formula & symmetry & method & volume [Å³ per atom] & lab value \\
\hline
Al3 Mn1 Pt4 & R$\bar{3}$m, No. 166 & DFT (r2SCAN) & 14.6 & - \\
Ba1 Pd1 Sn2 & R$\bar{3}$m, No. 166 & DFT (r2SCAN) & 28.8 & - \\
A15 Mo3Al & Pm-3n & DFT (r2SCAN) & 15.1 & - \\
Y3IrPdAl2Sn2 & Amm2 & DFT (r2SCAN) & 21.7 & - \\
Au1 B1 Ba2 Pd6 & R$\bar{3}$m, No. 166 & DFT (r2SCAN) & 20.1 & - \\
Au4 Ca3 In7 & C2/m, No. 12 & DFT (r2SCAN) & 23.6 & - \\
Ni2 Sc2 Sn1 & Immm, No. 71 & DFT (r2SCAN) & 17.1 & Ni2 Sc2 Sn1 (P4/mbm): volume 17.00 Å³/atom (diffraction) \\
C18H22Cl4N10O3Re2 & C2/m & r2SCAN+rVV10 & 11.4 & - \\
Mo3Cr13 & Amm2 & DFT (r2SCAN) & 13.5 & - \\
Ca1 Cl6 Cu2 Li1 & P$\bar{1}$, No. 2 & r2SCAN+U & 22.8 & - \\
Ag1 B1 Pt3 & Imm2, No. 44 & DFT (r2SCAN) & 14.3 & - \\
La1 O4 Sc1 Sr1 & Cmc2$_1$, No. 36 & DFT (r2SCAN) & 14.8 & - \\
Al1 N1 Ti1 Y2 & P4/mmm, No. 123 & DFT (r2SCAN) & 19.4 & - \\
Sn2SbSe4 & Fdd2 & r2SCAN+rVV10 & 28.1 & - \\
C2 Ga2 Ta3 V1 & P3m1, No. 156 & DFT (r2SCAN) & 13.6 & - \\
Ga2 Mg6 N1 & Fm$\bar{3}$m, No. 225 & DFT (r2SCAN) & 17.5 & - \\
Cs1 F6 Rb1 Ti1 & P312, No. 149 & DFT (r2SCAN) & 22.5 & - \\
Cs2 Cu2 Ir1 O6 & R$\bar{3}$m, No. 166 & DFT (r2SCAN) & 16.5 & - \\
La2Ni2SbP & P-6m2 & DFT (r2SCAN) & 21.6 & - \\
Cr1 Ir1 Mn1 Si1 & F$\bar{4}$3m, No. 216 & DFT (r2SCAN) & 12.8 & - \\
antiperovskite Sr$_3$PbO & - & r2SCAN+rVV10 & 27.2 & volume 27.32 Å³/atom (diffraction) \\
Ag1 Au1 Ba1 Sr1 & Amm2, No. 38 & DFT (r2SCAN) & 32.7 & - \\
As7 Mg2 Mn12 & Pm, No. 6 & DFT (r2SCAN) & 16.0 & - \\
Ga1 Ru3 Y2 & R$\bar{3}$m, No. 166 & DFT (r2SCAN) & 17.9 & - \\